## tetragonal B6LiY2 [P4/mbm, tetragonal]
DFT (PBE) results
volume: 10.8 Å³/atom

## NaFePO5 [P1]
r2SCAN+U results
calculated least direct gap: 2.02 eV

## tetragonal Mg2PmZn4 [I4/mmm, tetragonal]
DFT (r2SCAN) results
remark: 4f moments left out
net moment: 0.00 μB/atom

## rhombohedral BiFe2LaO6 [R3, rhombohedral]
hybrid DFT (HSE06) results
calculated band gap: 3.21 eV
lab value: BiFe2LaO6 (orthorhombic perovskite, Pnma): band gap 2.17 eV (ceramic, UV-Vis-NIR diffuse reflectance)

## trigonal ClMgNbS2 [P3m1, trigonal]
r2SCAN+rVV10 results
density: 3.85 g/cm³
cohesive energy: 4.80 eV/atom

## orthorhombic Pd2Tl [Pnma, orthorhombic]
DFT (r2SCAN) results
volume: 17.4 Å³/atom

## rhombohedral BiSe3Tl3 [R3m, rhombohedral]
r2SCAN+rVV10 results
shear modulus: 9 GPa
Young's modulus: 25 GPa

## tetragonal Ag2CsTe2 [I4/mmm, tetragonal]
r2SCAN+rVV10 results
density: 6.34 g/cm³
energy above competing phases: 30 meV/atom
cohesive energy: 2.93 eV/atom
states at Fermi level: 0.44 per eV per atom

## trigonal Hg2MoP2S2 [P3m1, trigonal]
r2SCAN+rVV10 results
density: 7.03 g/cm³
energy above competing phases: 32 meV/atom
cohesive energy: 3.36 eV/atom
states at Fermi level: 0.11 per eV per atom

## rhombohedral BrSTa [R3m, rhombohedral]
optB86b-vdW results
density: 7.36 g/cm³
energy above competing phases: 30 meV/atom

## orthorhombic FeLi5O4 [Aea2, orthorhombic]
DFT (PBE) results
density: 2.61 g/cm³
energy above competing phases: -7 meV/atom
cohesive energy: 4.31 eV/atom

## tetragonal LiSe2Tl [I-42d, tetragonal]
DFT (r2SCAN) results
net moment: 0.00 μB/atom

## orthorhombic B2Mn2NiO6 [P21212, orthorhombic], element: Mn
PBEsol+U+V (U and V by linear response) results
largest moment of an atom by PBEsol+U+V: 4.24 μB

## Rb2CuFeCl6 [Fm-3m]
r2SCAN+U+rVV10 results
largest atomic moment: 3.91 μB
magnetisation: 0.00 T
lead of parallel spins over the best other order: -71 meV per magnetic atom

## tetragonal FeKS2 [I-42d, tetragonal]
DFT (PBE) results
energy of formation: -0.78 eV/atom

## triclinic Cr5Mn2O12 [P-1, triclinic]
r2SCAN+U results
calculated least direct gap: 0.18 eV